## monoclinic ZrHfBaCaO6 (space group Pm), +2% axial strain in the [100] direction
DFT (PBE) results
calculated direct band gap: 3.845 eV

## orthorhombic V3RuO8 (space group Cmmm), -1.5% axial strain in the [001] direction
DFT (PBE) results
remark: doubtful
net magnetization: 0.06 μB per atom

## CsCl-type CoSi (space group Pm-3m), +2.4% biaxial strain in the (111) plane
PET-OMat-S (machine-learned potential) results
remark: without LO-TO splitting
highest Γ-point phonon frequency: 308 cm⁻¹
experiment: unstrained CoSi (P213): highest zone-centre phonon = 420 cm⁻¹ (single crystal, infrared reflectivity)

## LuAu2In (space group Fm-3m)
LDA (VWN) results
mean density of states in a window of roughly ±0.2 eV centred on EF: 0.422 states/eV per atom
Fermi velocity averaged over the Fermi surface: 9.036 10⁵ m/s

## Y2Sc3N5 (space group R-3m), -2.25% biaxial strain in the (10-10) plane
DFT (PBEsol) results
average volume per atom: 12.0 Å3/atom

## beta-WSi2, (10-10) in-plane biaxial strain of +2.25%
DFT (PBEsol) results
strain energy: 21.31 meV atom⁻¹
average of the two in-plane principal stresses (tension taken as positive): 11.00 GPa

## rhombohedral FeLaO3 (space group R-3c), 3 GPa
DFT (PBEsol) results
mean density of states in a window of roughly ±0.2 eV centred on EF: 0.557 states/eV per atom
spin polarisation in the vicinity of the Fermi level: -60.46 %
maximum spin magnetic moment on a single atom: 2.482 Bohr magnetons
experiment: FeLaO3 (orthorhombic perovskite, Pnma) at ambient pressure: ordered moment = 3.9 μB (for Fe)

## orthorhombic Ga2InAs2Sb (space group Imm2), (001) in-plane biaxial strain of +1%
DFT (PBE) results
calculated energy band gap: 0.00 eV